DFT results

## Al₂Te₃ in Imm2, no. 44
HSE06 results
calculated min. direct gap: 1.796 eV
experiment: Al2Te3 (hexagonal, P63mc): band gap = 2.3 eV

## C18H18Br2N2O2 in P-1, at 1 GPa
evGW@r2SCAN results
calculated min. direct gap: 6.124 eV

## AgAlSe₂ in P4̄m2, no. 115, under biaxial strain of +3% in the (001) plane
WC results
calculated min. direct gap: 0.520 eV
experiment: unstrained AgAlSe2 (I-42d): band gap = 2.7 eV (powder, diffuse reflectance)

## LaInCu₂Te₄ in P2/m, no. 10, keeping the YInCu₂Te₄ lattice
HSE06 results
calculated min. direct gap: 0.515 eV
median optical excitation energy: 3.568 eV